First-principles data

Co3PtNi2 (P2/m), +1.5% uniaxial strain along [010]
functional: PBEsol
volume: 11.4 Å³/atom

Al3 Hf3 Pd2 (P-62m, no. 189)
functional: PBEsol
volume: 17.9 Å³/atom

Al1 Ge1 O6 Ta1 (P4<sub>2</sub>nm, no. 102)
functional: r2SCAN
volume: 10.0 Å³/atom

Au3 Ca2 In2 Pd1 (P3m1, no. 156)
functional: SevenNet-l3i5 (machine-learned potential)
volume: 22.6 Å³/atom

Au1 F1 Sr1 Te1 (P4/nmm, no. 129)
functional: PBEsol+D3
volume: 21.0 Å³/atom

ordered Y<sub>2</sub>AgIn<sub>0.5</sub>Ga<sub>0.5</sub> (R-3m, no. 166)
functional: MS0
volume: 24.3 Å³/atom

Mn4 Ni4 Pd1 Pt1 (P4/m, no. 83)
functional: PBEsol
volume: 12.4 Å³/atom

C4 Co1 O4 Rb1 (I-4, no. 82)
functional: PET-OMat-S (machine-learned potential)
volume: 19.3 Å³/atom
observed: C4 Co1 O4 Rb1 (C2/c): volume 19.09 Å³/atom (diffraction)

C2 F3 N1 (Cmc2<sub>1</sub>, no. 36), pressurized to 3 GPa
functional: rVV10
volume: 11.9 Å³/atom

Co1 Fe1 Sn2 Zr2 (P42<sub>1</sub>2, no. 90)
functional: PBEsol
volume: 17.3 Å³/atom

Ga1 Rh1 Zn2 (P2<sub>1</sub>/m, no. 11), (001) in-plane biaxial strain of +1%
functional: r2SCAN
volume: 14.2 Å³/atom

S4 Se2 Ta2 W1 (P-6m2, no. 187), (0001) in-plane biaxial strain of -1.5%
functional: r²SCAN+D3(BJ)
volume: 19.8 Å³/atom

Heusler Co<sub>2</sub>FeGe (Fm-3m, no. 225)
functional: HSEsol
volume: 11.3 Å³/atom

Bi2 Nb1 Si2 Zr1 (P4mm, no. 99), -2.4% axial strain in the [001] direction
functional: PET-MAD-S 1.6 (machine-learned potential)
volume: 20.4 Å³/atom

As1 Ca4 Cl1 S2 (I4/mmm, no. 139)
functional: PET-OMAD-S (machine-learned potential)
volume: 23.5 Å³/atom

Lu3ScSb4 (Pm-3m)
functional: PET-OMAD-S+D3(BJ) (machine-learned potential)
volume: 25.5 Å³/atom

ScPt2Zn2 (P4/mmm)
functional: optB88-vdW+U
volume: 17.1 Å³/atom

anticotunnite dimagnesium silicide, pressurized to 12 GPa
functional: PBEsol
volume: 16.7 Å³/atom
observed: Mg2Si (Fm-3m) at ambient pressure: volume 21.34 Å³/atom (diffraction)

ordered InP<sub>0.4</sub>As<sub>0.6</sub> (I-4m2, no. 119)
functional: PET-OMat-S (machine-learned potential)
volume: 28.3 Å³/atom

Al7 Pt5 (Amm2, no. 38)
functional: HSE06
volume: 15.0 Å³/atom

C<sub>22</sub>H<sub>14</sub>N<sub>2</sub> (P2<sub>1</sub>/c, no. 14), pressurized to 4 GPa
functional: rVV10
volume: 7.9 Å³/atom
observed: C22H14N2 (P21/c) at ambient pressure: volume 9.59 Å³/atom (293 K, diffraction)

Ba4Pd4Li3AgZn4 (R3m)
functional: PBEsol
volume: 23.6 Å³/atom

Co1 Pt3 Si8 Ti2 W2 (C2/m, no. 12), pressurized to 8 GPa
functional: PBEsol
volume: 13.5 Å³/atom

Ti2MoNi (Fm-3m)
functional: PET-OMat-S (machine-learned potential)
volume: 14.5 Å³/atom

C<sub>14</sub>H<sub>14</sub>I<sub>6</sub>Sn (Cc, no. 9), pressurized to 3 GPa
functional: PET-OMAD-S (machine-learned potential)
volume: 13.3 Å³/atom
observed: C14H14I6Sn (Cc) at ambient pressure: volume 16.88 Å³/atom (300 K, diffraction)

As3 Sc2 Y1 (I4/mmm, no. 139)
functional: vdW-DF-cx
volume: 21.5 Å³/atom

Be1 Cu1 Ga1 Se3 (P1, no. 1), Cm-ordered, unlike-pair fraction 71%
functional: r2SCAN
volume: 20.2 Å³/atom

Ir1 Pd1 Si2 (P4mm, no. 99)
functional: HSE06
volume: 13.8 Å³/atom

LiAgGe2 (P-6m2)
functional: HSE12
volume: 34.6 Å³/atom

ordered Ga<sub>0.4</sub>Al<sub>0.6</sub>P (R3m, no. 160)
functional: r2SCAN
volume: 20.4 Å³/atom

SnZn4S3Se2 (Imm2)
functional: PET-OMat-S (machine-learned potential)
volume: 23.9 Å³/atom

Al1 Fe3 In1 Si3 (P-1, no. 2), (001) in-plane biaxial strain of -1%
functional: HSE06
volume: 12.4 Å³/atom